Simulation summary

| crystal | space group | case | lab value | theory | remark | result |
|---|---|---|---|---|---|---|
| cubic cesium iodide | Fm-3m | -3% (001) biaxial strain | unstrained CsI (Pm-3m): volume 47.62 Å³/atom (diffraction) | DFT-PBEsol | - | average volume per atom 52.9 Å^3/atom |
| rhombohedral AgAlPt3O8 | R3m | -2% (0001) biaxial strain | - | MACE-MPA-0+D3(BJ) (machine-learned potential) | - | average volume per atom 11.6 Å^3/atom |
| RbAlSiO4 | P63 | +3% uniaxial strain along [11-20] | - | GLLB-SC | - | theoretical E_g^dir 8.399 eV |
| WMoO6 | P4/nmm | -0.5% biaxial strain in the (001) plane | - | DFT-r2SCAN | - | a-axis length 5.268 angstrom; lattice parameter c 8.085 angstrom; mass density 5.563 g cm⁻³; mean nearest-neighbour distance 1.806 angstrom; minimum first-shell distance around W 1.737 angstrom; d_max from W to its first coordination shell 1.895 angstrom |
| orthorhombic In3GaTe4 | Cmmm | - | - | DFT-PBEsol | - | average volume per atom 28.1 Å^3/atom |
| monoclinic ZnN4H8Br2 | C2/m | +2% (001) biaxial strain, out-of-plane dimension fixed | - | DFT-PBEsol | - | m_h* (harmonic average over directions) 1.724 mₑ; E(ε) − E(0) 0.920 meV atom⁻¹; mean in-plane stress σ_∥ (positive = tensile) 0.995 GPa |
| orthorhombic KRb3Ni2O4 | Amm2 | +1.2% (001) biaxial strain | - | WC | doubtful: it includes the strain energy of another functional's geometry | E(ε) − E(0) 6.598 meV atom⁻¹ |
| BiInN2 | R-3m | - | - | DFT-PBE | - | lowest ω_opt(Γ) (< 0 if imaginary) -27.26 1/cm |
| Ti5Nb2N7 | C2/m | - | - | DFT-PBE | without LO-TO splitting | highest-frequency Γ mode without LO–TO splitting 589 1/cm |
| ScInGa2O6 | P-3m1 | +4.5% shear strain between [0001] and [1-100] | - | HSE03 | - | theoretical E_g^dir 3.340 eV |
| Al4GeO8 | C2/m | - | - | MACE-MPA-0 (machine-learned potential) | - | average volume per atom 10.2 Å^3/atom |
| rhombohedral SnGeSTe | R3m | - | - | DFT-r2SCAN | - | lowest ω_opt(Γ) (< 0 if imaginary) 57.24 1/cm |